trigonal MoSe₂Te₂V (P3m1, #156), in the unit cell of TaMoSe₂Te₂ | PBE+D3(BJ) (remark: doubtful) | density of states within about 0.2 eV of the Fermi level: 0.197 states/eV per atom | spin polarisation near the Fermi level: -55.81 %
orthorhombic Fe₂NiPt (Pmmm, #47) | PBEsol | volume: 12 Å³/atom
cubic Cs₂GeF₆ (cesium hexafluorogermanate) (Fm3̄m, #225) | PET-MAD-S 1.6+D3(BJ) (machine-learned potential) | energy of formation: -3.1 eV/atom
alpha-manganese sulfide | PBE (remark: not the ground state) | density: 4.383 g/cm³ | mean distance to the nearest neighbour: 2.545 Å | lattice constant a: 5.090 Å | mean distance from the Mn site to its 6 nearest neighbours: 2.545 Å; vs expt.: density 4.05 g/cm³ (alabandite, given as specific gravity, natural mineral), a = 5.223 Å (α, rock-salt (B1), above the Neel temperature)
tetragonal CuRh₂ (I4/mcm, #140), under biaxial strain of +1.5% in the (100) plane, other dimensions fixed | PBE | net moment: 0.6 μB/atom
Na2MoO4 (Fd-3m), -1% biaxial strain in the (001) plane | PBEsol (remark: without LO-TO splitting) | top optical phonon: 900 cm-1; vs expt.: unstrained Na2MoO4 (cubic spinel, Fd-3m): highest zone-centre phonon 888 cm⁻¹ (powder, 300 K, Raman spectroscopy)
cubic CsCl (cesium chloride) (Pm3̄m, #221), in the unit cell of CsBr | PBE | mean distance to the nearest neighbour: 3.805 Å | mean distance from the Cl site to its 8 nearest neighbours: 3.805 Å
monoclinic Mn₂Na₃O₆Pd (C2/m, #12) | PBE+U | volume: 12 Å³/atom